DFT results

Formula & Symmetry & System & Functional & Remark & Result & measured \\
\hline
FeNi & R-3m, #166 & (0001) biaxial strain, ε = -0.8% & PBE & - & net moment 1.59 μB per atom & unstrained Fe0.5Ni0.5 (alloy, Fm-3m): saturation moment per atom = 1.69 μB (experimental value quoted from Swartzendruber et al.) \\
GaRbO$_2$ & Fd-3m, #227 & (001) biaxial strain, ε = -2% & LDA & - & mean electron mass 0.31 electron masses & - \\
4H-SrMnO3 & P63/mmc & +2.4% uniaxial strain along [1-100], other dimensions held & PBEsol & not the ground state & mean distance to the nearest neighbour 2.055 Å; shortest distance from Sr to its first shell of neighbours 2.711 Å; longest distance from Sr to its first shell of neighbours 2.876 Å & - \\
Pt$_2$GeSi & Pmma, #51 & (001) biaxial strain, ε = +1.5% & PBE & - & volume 15.9 Å³ per atom & - \\
epsilon-TiH2 & I4/mmm & +0.8% biaxial strain in the (001) plane & r2SCAN & - & computed band gap 0.00 eV & unstrained TiH2 (Fm-3m): band gap = 0 eV (metallic, no gap) \\
Cu2GeP2Cl2 & Fmm2 & - & TPSS & doubtful: it includes the strain energy of another functional's geometry & energy of formation -0.05 eV per atom & - \\
Mo$_2$SSe$_3$ & - & two-dimensional crystal & LDA & doubtful & electron affinity 4.43 eV & - \\
Ga$_2$AsSb & Pmm2, #25 & (100) biaxial strain, ε = +1.2% & PBE & - & lattice constant a 4.212 Å; lattice constant b 12.91 Å; lattice constant c 6.023 Å; density 5.113 g/cm³; mean distance to the nearest neighbour 2.569 Å; shortest distance from As to its first shell of neighbours 2.523 Å & - \\
ZrCu & Cm, #8 & biaxially strained by +1% in the (001) plane, cell otherwise fixed & EAM (force field) & doubtful: it relaxed to a cell whose proportions differ from the given one's by over 8% & energy relative to the unstrained cell 3.467 meV/atom; mean in-plane stress, positive in tension 3.041 GPa & - \\
corundum-type Cr$_2$O$_3$ & - & (10-10) biaxial strain, ε = -2% & MACE-MPA-0 (machine-learned potential) & - & energy relative to the unstrained cell 8.848 meV/atom; mean in-plane stress, positive in tension -7.064 GPa & - \\
wurtzite HgS & P6$_3$mc, #186 & - & PET-MAD-S 1.6 (machine-learned potential) & - & lowest optical phonon at the zone centre (negative if imaginary) 21.98 cm⁻¹ & - \\
Al$_4$PAs$_3$ & Amm2, #38 & - & GW (G0W0@PBE) & - & computed band gap 1.92 eV & - \\
NiPtCoAl & Pmmm, #47 & -2% strain applied along the [001] axis & EAM (force field) & - & energy relative to the unstrained cell 0.875 meV/atom; uniaxial stress, positive in tension -1.030 GPa & - \\
Al$_4$PN$_3$ & P-43m, #215 & - & PET-OMAD-S (machine-learned potential) & - & Vickers hardness (empirical estimate) 10.85 GPa; longitudinal speed of sound in a polycrystal 9.241 km/s; transverse speed of sound in a polycrystal 4.920 km/s; elastic Debye temperature 702.3 K & - \\
dhcp Al & P6$_3$/mmc, #194 & - & PBEsol & - & elastic constant C13 59.43 GPa; elastic constant C33 122.8 GPa; elastic constant C44 27.13 GPa & - \\
PtHfS$_4$ & P2/m, #10 & (100) biaxial strain, ε = -2.4% & optB88-vdW & - & energy relative to the unstrained cell 11.60 meV/atom; mean in-plane stress, positive in tension -3.766 GPa & - \\